Calculated properties

## CrMoHf (Imma), without spin polarization
r²SCAN results
calculated band gap: 0.00 eV

## Y2CF2 (P-3m1)
HSE results
calculated band gap: 1.95 eV

## Hg3Te2Br2 (C2)
HSE results
calculated band gap: 2.49 eV
measured: Hg3Te2Br2 (I213): band gap 2.5 eV

## CrMn3O6 (Ia-3)
PBE0 results
calculated band gap: 3.64 eV

## ZrAuRbTe3 (P21/m)
HSE results
calculated band gap: 0.48 eV

## K (Fm-3m)
r²SCAN results
calculated band gap: 0.00 eV
measured: K (bcc, Im-3m): band gap 0 eV (a metal, no gap)

## Tl2IrLu5 (I4/mcm)
r²SCAN results
calculated band gap: 0.00 eV

## TiGeBr6 (R3)
HSE06+D3 results
calculated band gap: 1.90 eV